Calculated properties

SiSe2 (P-3m1); r2SCAN+D4; volume per atom: 21.7 Å³/atom; vs experimental value: SiSe2 (Ibam): volume = 28.25 Å³/atom (diffraction)